Sr2SSe (R3m)
functional: DD-RSH-CAM
theoretical Eg^dir: 4.320 eV

tetragonal barium dioxide (#139), (110) plane strained biaxially by -4.5%, remaining dimensions unchanged
functional: GLLB-SC
theoretical Eg^dir: 5.161 eV

triclinic BeZnPb₂P₂As₂ (#1)
functional: DFT-HSE06
theoretical Eg^dir: 0.501 eV

trigonal RbLaSnBr₆ (rubidium lanthanum tin bromide) (#149), (112̄0) biaxial strain, ε = +1%
functional: DFT-HSE06
theoretical Eg^dir: 4.320 eV

tetragonal CsRbCa₂P₂ (cesium rubidium calcium phosphide) (#99)
functional: PBE0
theoretical Eg^dir: 3.262 eV

AcScTeO6 (P312), +1% uniaxial strain along [0001]
functional: r²SCANh
theoretical Eg^dir: 4.648 eV
strain energy: 0.537 meV/atom
axial stress under uniaxial loading (tensile positive): 1.181 GPa

rhombohedral Sn₂Cd₂SSe₃ (#160)
functional: HSEsol
theoretical Eg^dir: 0.572 eV

orthorhombic B₂PAs (#26), (001) plane strained biaxially by +2.4%, remaining dimensions unchanged
functional: MN12-SX
theoretical Eg^dir: 1.599 eV

hexagonal InGaO₃ (#194), (112̄0) biaxial strain, ε = +1.6%
functional: GLLB-SC
theoretical Eg^dir: 3.568 eV
measured: unstrained InGaO3 (β-Ga2O3 type, C2/m): band gap = 3.3 eV (approximate)

Au2Sc2SeS3 (Cm)
functional: WC
theoretical Eg^dir: 1.452 eV

trigonal In₂GaN₃ (indium gallium nitride) (#164), -1.5% strain applied along the [0001] axis
functional: DFT-PBEsol
theoretical Eg^dir: 0.757 eV

orthorhombic AlWN₃ (aluminum tungsten nitride) (#40)
functional: DD-RSH-CAM
theoretical Eg^dir: 3.550 eV

CaBr3 (P-1), on the lattice of SrBr3
functional: evGW0@PBEsol
theoretical Eg^dir: 4.042 eV

tetragonal GeSi₆C₇ (#119), fixed SnSi₆C₇ cell
functional: DFT-r2SCAN
theoretical Eg^dir: 1.812 eV

shcherbinaite (vanadia)
functional: DFT-PBEsol
theoretical Eg^dir: 2.084 eV
measured: smallest direct gap = 2.3 eV (powder, diffuse reflectance)

tetragonal TlInCd₂F₄Cl₂ (#107), under 4 GPa
functional: DFT-PBEsol
theoretical Eg^dir: 2.270 eV